First-principles data

crystal & symmetry & case & method & remark & result & measured \\
\hline
orthorhombic LaScO3 & Pnma & - & HSE & - & calculated band gap 5.87 eV & band gap = 6.0 eV (onset of optical conductivity) \\
orthorhombic copper germanate & Pmma, #51 & -1.5% axial strain along [010] at fixed cross-section & rVV10 & not the ground state & maximum site-projected spin moment 0.646 μ_B; strain energy E$_s$ 2.614 meV per atom; axial stress under uniaxial loading (tensile positive) -4.561 GPa & - \\
YAgNiGe2 & I-4m2 & - & PET-OMat-S (machine-learned potential) & - & bulk elastic modulus 102 GPa & - \\
In2Ga2AsSb3 & Pmm2 & +1% biaxial strain in the (100) plane & GGA-PBEsol & without LO-TO splitting & highest optical phonon frequency at Γ 218 1/cm & - \\
InAl2NP2 & I-4m2 & +0.75% shear strain between [100] and [001] & HSE & - & calculated direct band gap 1.058 eV & - \\
In4PAsSb2 & R3m & at 2 GPa & r²SCAN & - & lowest optical phonon frequency at Γ (imaginary shown as negative) 27.62 1/cm & - \\
Mg3SnS4 & P4/mmm & - & r2SCAN-L & - & volume per atom 19.4 Å³ per atom & - \\
Zr$_2$FeLiO$_6$ & R3, #146 & - & G0W0+BSE & - & binding energy E$_b$ of the lowest-energy direct exciton 1.006 eV; optical gap (lowest bright exciton) 3.623 eV; index of refraction at 589 nm (excitons included) 2.168 & - \\
Heusler GaCo$_2$Ta & - & - & GGA-PBEsol & - & volume per atom 12.7 Å³ per atom & volume = 12.99 Å³/atom (diffraction) \\
Pb$_3$GeS$_4$ & R$\bar{3}$m, #166 & - & LDA & - & volume per atom 23.8 Å³ per atom & - \\
Al$_2$AuPd$_3$Mg$_4$ & C2, #5 & - & MACE-MPA-0 (machine-learned potential) & - & polycrystalline transverse sound velocity 2.209 km s⁻¹; θ$_D$ from the mean sound velocity 281.2 K & - \\
TaMoSe2Te2 & P3m1 & +1.6% biaxial strain in the (0001) plane, other dimensions held & r2SCAN+rVV10 & without LO-TO splitting & highest optical phonon frequency at Γ 307 1/cm & - \\
Fe2CuAl3 & P4/mmm & - & GGA-PBEsol & - & lowest optical phonon frequency at Γ (imaginary shown as negative) 151.1 1/cm & - \\
Mo$_3$As & Pm$\bar{3}$n, #223 & - & HSE & without LO-TO splitting & highest optical phonon frequency at Γ 281 1/cm & - \\
HfMg$_2$O$_4$ & C2/m, #12 & - & LDA & - & volume per atom 12.4 Å³ per atom & - \\
CaZnSn & F-43m & - & HSE12 & - & bulk elastic modulus 48 GPa & - \\
AuMoFr$_2$I$_6$ & Fm$\bar{3}$m, #225 & - & HSE & - & heat of formation -0.85 eV atom⁻¹ & - \\
ordered InAs$_{0.875}$Sb$_{0.125}$ & P$\bar{4}$m2, #115 & - & GGA-PBEsol & without LO-TO splitting & highest optical phonon frequency at Γ 217 1/cm & - \\
Al$_2$YSc$_2$N$_5$ & R3m, #160 & - & GW (G0W0 from r2SCAN) & - & calculated band gap 1.02 eV & - \\
CuAgAsO$_4$ & I$\bar{4}$, #82 & - & GGA-PBEsol & - & lowest optical phonon frequency at Γ (imaginary shown as negative) 72.30 1/cm & - \\
HfTe & I4$_1$md, #109 & [110]–[001] shear strain: +4.5% & HSE12s & - & strain energy E$_s$ 7.681 meV per atom; shear stress 2.499 GPa & - \\
AlCuPt$_2$ & P4/mmm, #123 & - & GGA-PBEsol & - & volume per atom 13.6 Å³ per atom & - \\
Sr$_4$SbTe$_2$Cl & I4/mmm, #139 & ε$_{biax}$ = +1.2% in the (100) plane & rVV10 & - & calculated band gap 1.10 eV & - \\
RhLa$_2$ & R$\bar{3}$m, #166 & - & PET-MAD-S 1.6 (machine-learned potential) & without LO-TO splitting & highest optical phonon frequency at Γ 135 1/cm & - \\
Mg$_2$AuHf & F$\bar{4}$3m, #216 & - & SevenNet-l3i5 (machine-learned potential) & - & heat of formation -0.18 eV atom⁻¹ & - \\
BeO & P42/mnm & - & MN15 & - & calculated band gap 10.71 eV & BeO (P63mc): band gap = 10.6 eV \\
Sn$_2$HfS$_6$ & R$\bar{3}$, #148 & - & HSE06+D3(BJ) & - & calculated direct band gap 1.868 eV; hole conductivity effective mass (directional harmonic mean) 0.554 m₀; Voigt–Reuss–Hill shear modulus 25.37 GPa; Hill-averaged Young's modulus 63.33 GPa; elastic constant C$_{11}$ 133.2 GPa; elastic constant C$_{12}$ 39.06 GPa & - \\
In$_5$NP$_3$As & R3m, #160 & - & LAK & doubtful: it includes the strain energy of another functional's geometry & heat of formation -0.27 eV atom⁻¹ & - \\
Ga2Te5 & I4/m & - & GGA-PBEsol & - & lowest optical phonon frequency at Γ (imaginary shown as negative) 59.85 1/cm; orientation-averaged phonon thermal conductivity at 300 K 2.421 W m⁻¹ K⁻¹; c-axis phonon thermal conductivity κ$_{ph}$ at T = 300 K 2.994 W m⁻¹ K⁻¹; direction-averaged lattice contribution to the thermal conductivity at 300 K with every element isotopically pure 2.463 W m⁻¹ K⁻¹ & - \\
AuPtIrTi & Pmmm, #47 & - & PET-OMat-S (machine-learned potential) & - & Voigt–Reuss–Hill shear modulus 98.56 GPa; Hill-averaged Young's modulus 256.9 GPa; VRH Poisson's ratio 0.304; polycrystalline longitudinal sound velocity 4.555 km s⁻¹; polycrystalline transverse sound velocity 2.419 km s⁻¹; θ$_D$ from the mean sound velocity 322.2 K & - \\
Ca2Ag & I4/mcm & - & GGA-PBEsol & - & volume per atom 29.7 Å³ per atom & - \\
rock-salt zirconium nitride & - & +3% (111) biaxial strain, out-of-plane dimension fixed & HSE & - & N(E) within ~0.2 eV of E$_F$ 0.294 states/eV per atom; mean carrier speed at the Fermi energy 11.30 10⁵ m/s & - \\